compound; space group; functional; result; measured
Fe7C3; Pnma, #62; r2SCAN+D3; "aggregate shear modulus 95.4 GPa; effective isotropic Young modulus Y 255 GPa; isotropic transverse contraction ratio 0.335; elastic stiffness c11 377 GPa; elastic stiffness c12 181 GPa; elastic stiffness c13 184 GPa"; -
Sc2Cu2Sr3O5S2; I4/mmm, #139; vdW-DF2; "lattice constant a 4.158 Å; length of lattice vector c 26.891 Å"; a = 4.07, c = 26.02 Å (powder X-ray diffraction)